DFT results

crystal; space group; experiment; functional; cell volume per atom [A^3/atom]
OsP4; P21/c; -; r2SCAN; 15.9
Fe2NiB; Pnma, orthorhombic; -; r2SCAN; 9.7
Ti6IrAu; Pm-3; -; r2SCAN; 16.1
BiZn2VO6; P-1, triclinic; -; r²SCANh; 12.9
CdAlSbTe; R3m; -; r²SCAN+rVV10; 31.6
Ca2BiF; P21/c, monoclinic; -; HSE06; 26.5
Y3Mg2Ru; Cmmm, orthorhombic; -; optB86b-vdW; 24.3
Heusler ScNi2Sn; Fm-3m, cubic; volume = 15.10 Å³/atom (diffraction); r2SCAN; 15.0
YScO3; P63cm, hexagonal; -; r2SCAN; 13.4
NaCd3; Fm-3m; -; r²SCAN+rVV10; 21.5
V6MnSi; Pm-3, cubic; -; r2SCAN; 12.8
Y3SiN; P4/mbm; -; PBEsol; 20.1
CdZn4Te5; I-4; -; HSE06; 30.2
Hf3C2O; C2/m, monoclinic; -; r2SCAN; 12.3
MgAg3In3; R-3, rhombohedral; -; r2SCAN; 22.2
Y3Al2; P42/mnm, tetragonal; -; r2SCAN; 26.1
NaLa3Te4; I4/mmm, tetragonal; -; r²SCAN+rVV10; 33.6
Ti(SeO3)2; P21/c; volume = 13.75 Å³/atom (diffraction); r2SCAN; 14.1
Li2CaBr4; C2/m, monoclinic; -; r2SCAN; 28.7
Lu11Sn10; I4/mmm, tetragonal; -; r2SCAN; 25.6
ZnSiBi2; P-4m2, tetragonal; -; r²SCAN+rVV10; 30.1
BiGeTe3; R3m, rhombohedral; -; r²SCAN+rVV10; 30.8
ordered ZnTe0.25Se0.75; I-42m, tetragonal; -; r2SCAN; 24.1
FeOBr; Pmmn; -; r²SCAN+U; 18.8